Simulation summary

r²SCAN with independent particles and r²SCAN's gap gives Pb(SCN)2 (space group No. 15) (gap: own, wavelength: 589, thickness: 500) an electronic permittivity by independent particles of 5.59.
Boltzmann equation in PET-MAD (on a structure that the potential relaxed and DFT didn't) predicts that MgP2O6 (space group P-31m) (temperature: 300) has a free path beyond which half of the heat is carried at 300 K by the Boltzmann equation in a learned potential of 44.2 nm.
phonons alone in PBEsol, with the spins held in order, at 300 K gives Fe2Al (space group No. 139) a phonon-limited resistivity at 300 K of 20.01 μΩ cm and a phonon-limited mean free path of electrons at 300 K of 5.7 nm.
r²SCAN+rVV10 predicts that CsNbO2F2 (space group No. 38) has a volume of 16.9 Å³ per atom.
r²SCAN predicts that BiGeAsO6 (space group No. 149) has a calculated band gap of 3.24 eV.
HSE06+D3 gives Sb2Te2Se (space group No. 160) a net moment of 0.00 μB per atom.
r²SCAN gives ErNbO4 (space group No. 141) a volume of 14.2 Å³ per atom.
r²SCAN+rVV10 predicts that KLi3Se2 (space group No. 31) has a calculated least direct gap of 3.36 eV.
r²SCAN predicts that CsNbB2O6 (space group No. 31) has a hole mass in the heaviest direction of 3.10 mₑ, a holes' distance to the next band at their edge of 0.05 eV, an electrons' least distance to the next band, among the states near their edge of 0.22 eV, a holes' least distance to the next band, among the states near their edge of 0.00 eV, a distance from the electrons' edge to the other spin's of 0.00 eV and a distance from the holes' edge to the other spin's of 0.00 eV.
r²SCAN, for the best-conducting or the mean polarisation gives TiPd3 (space group No. 194) (remark: above a zero of ε1 at 0.49 eV that is too damped to count) an energy of the lowest plasmon for the best-conducting or the mean polarisation of 9.51 eV.
r²SCAN+rVV10 predicts that AlSiSe3 (space group No. 148) has a volume of 22.6 Å³ per atom.
r²SCAN predicts that Al2SiO5 (space group No. 44) has a volume of 14.3 Å³ per atom. In the lab, Al2SiO5 (P-1) shows a volume of 9.14 Å³/atom (diffraction).
r²SCAN+rVV10 predicts that KNaH2 (space group No. 194) has a calculated least direct gap of 4.17 eV.
r²SCAN gives Tl4ZrS4 (space group No. 2) an electronic permittivity of 9.16.
HSE predicts that AuSiP (space group P63mc) has a static permittivity of 11.5.
r²SCAN predicts that BaTeO3 (space group No. 2) has a density of 5.48 g/cm³, an energy above competing phases of -24 meV/atom and a cohesive energy of 4.66 eV/atom.
HSE06+D3 gives AgScTe2 (space group P3m1) a calculated band gap of 1.08 eV.
r²SCAN+rVV10 gives KGe3TaO9 (space group No. 188) a net moment of 0.00 μB per atom.
r²SCAN+rVV10 predicts that PbPtCl6 (space group No. 166) has a volume of 26.6 Å³ per atom.
r²SCAN gives Zr8Ti2Sb7 (space group P-31m) a net moment of 0.00 μB per atom.
r²SCAN with independent particles and HSE06's gap, at 589 nm gives β-NbON a birefringence at 589 nm, if that lies below the direct gap of 0.273 and a refractive index at 589 nm, if that lies below the direct gap of 3.11.
r²SCAN gives LiInS2 (space group Pna21) an electronic permittivity by r2SCAN of 4.59.
r²SCAN predicts that NaSrTi2VSiO10 (space group C2) has a largest coupling of a longitudinal thickness vibration of 25.9 %, a largest longitudinal piezoelectric stress coefficient of 5.26 C/m², a largest transverse coefficient e31,f of a clamped film of 2.95 C/m², a largest harvesting figure e31,f²/ε of 13.4 GPa, a hydrostatic piezoelectric coefficient of 21.3 pC/N and a largest coupling of a shear thickness vibration of 16.5 %.
r²SCAN+U predicts that La2CuFeO6 (space group I4/m) has a mean electron mass of 1.24 electron masses.